Simulation summary

Formula & Symmetry & System & Method & Remark & Highest zone-center phonon [cm⁻¹] & lab value \\
\hline
VAs & P63/mmc & - & PET-OMAD-S (machine-learned potential) & without LO-TO splitting & 319 & - \\
F$_6$NaP & Fm-3m & +3% (001) biaxial strain & GGA-PBEsol & without LO-TO splitting & 808 & - \\
TiNbN2 & P-3m1 & - & GGA-PBEsol & without LO-TO splitting & 691 & - \\
ordered Mg$_{0.5}$Zn$_{0.5}$O & R-3m & +0.75% (11-20) biaxial strain & GGA-PBEsol & without LO-TO splitting & 528 & - \\
AgAlCuZr & P4mm & - & GGA-PBEsol & without LO-TO splitting & 289 & - \\
B2 AlCo & - & at 3 gigapascals & GGA-PBEsol & without LO-TO splitting & 351 & - \\
rock-salt ScAs & Fm-3m & - & r²SCAN & without LO-TO splitting & 235 & - \\
CuRu$_3$ & P-6m2 & - & GGA-PBEsol & without LO-TO splitting & 287 & - \\
InI & Cmcm & at 2 GPa & GGA-PBEsol & without LO-TO splitting & 105 & - \\
BaFe2P2 & I4/mmm & - & GGA-PBEsol & without LO-TO splitting & 432 & - \\
Cu$_3$Pt & Pm-3m & uniaxially strained by +2.4% along [001], zero transverse strain & MEAM (force field) & without LO-TO splitting & 190 & - \\
gray tin (Sn) & - & +1% strain applied along the [111] axis & r²SCAN & without LO-TO splitting & 187 & Sn (diamond cubic (alpha-Sn), Fd-3m): highest zone-centre phonon 198 cm⁻¹ (film, 300 K, Raman spectroscopy) \\
NaCl-type SSr & - & +3.6% strain applied along the [111] axis & GGA-PBEsol & without LO-TO splitting & 181 & unstrained SSr (Fm-3m): zone-centre TO phonon 185 cm⁻¹ \\
Ge$_2$PtRb$_2$ & P-3m1 & - & GGA-PBEsol & without LO-TO splitting & 395 & - \\
NbRhCoAl & P4mm & - & MACE-MPA-0 (machine-learned potential) & without LO-TO splitting & 305 & - \\
zinc-blende InP & F-43m & at 6 GPa & GGA-PBEsol & without LO-TO splitting & 325 & InP (zincblende, F-43m) at ambient pressure: highest zone-centre phonon 308.2 cm⁻¹ (4.2 K, quoted from earlier work) \\
D022 Al$_3$Ta & I4/mmm & -3.6% (110) biaxial strain, out-of-plane dimension fixed & PET-OMAD-S (machine-learned potential) & without LO-TO splitting & 416 & - \\
antifluorite Mg$_2$Si & - & -0.5% (110) biaxial strain & GGA-PBEsol & without LO-TO splitting & 290 & unstrained Mg2Si (Fm-3m): highest zone-centre phonon 266.9 cm⁻¹ (300 K, infrared-active TO mode) \\
SrSi2 & P6/mmm & - & MACE-MPA-0 (machine-learned potential) & without LO-TO splitting & 289 & - \\
AgAl & P-6m2 & - & GGA-PBE & without LO-TO splitting & 249 & - \\
CuAu-ordered In$_{0.5}$Ga$_{0.5}$P & P-4m2 & - & PET-OMAD-S (machine-learned potential) & without LO-TO splitting & 330 & In0.5Ga0.5P (alloy, F-43m): highest zone-centre phonon 372 cm⁻¹ (infrared transmission) \\
C$_2$SiTi & R3m & +2% (0001) biaxial strain, out-of-plane dimension fixed & PET-MAD-S 1.6+D3(BJ) (machine-learned potential) & without LO-TO splitting & 763 & - \\
WMoC & P3m1 & - & PET-OMat-S (machine-learned potential) & without LO-TO splitting & 616 & - \\
LiNbO$_2$ & P6$_3$/mmc & -0.75% (0001) biaxial strain & GGA-PBEsol & without LO-TO splitting & 714 & - \\